At the HSE06 level, Mg2GaBiO6 (space group R3) shows a formation enthalpy of -1.9 eV/atom.
According to HSE06, tetragonal BaPdPbSi2 (space group #107) (remark: without LO-TO splitting) has a maximum zone-center phonon frequency (no LO-TO splitting) of 261 1/cm.
At the HSE06 level, rhombohedral Sc2SeP (space group #166) shows a formation enthalpy of -1.8 eV/atom.
According to PBEsol, trigonal KLaBaF6 (space group #143) has a formation enthalpy of -3.8 eV/atom.
According to PBEsol+DMFT, C15 TiCo2 (space group #227) has a largest long-lived d-shell local moment in the paramagnetic state of 0.221 μ_B, a highest instantaneous on-site magnetic moment of the d electrons of 1.633 μ_B and a m*/m_band of 1.401.
According to r2SCAN, monoclinic Zr2MoTiSi4 (space group #6) has an average of the 7 shortest interatomic distances from the Mo site of 2.661 Å.
Experimentally, YTaO4 (C2/c) has an optical gap of 5.0 eV (single crystal, absorption edge from Tauc plots of polarized transmittance). At the HISS level, YTaO4 (space group P4/nbm) shows a computed minimum vertical band gap of 6.855 eV.
According to rev-vdW-DF2, cubic Cu2ZnPd (space group #225) has an atomic volume of 13 Å^3/atom.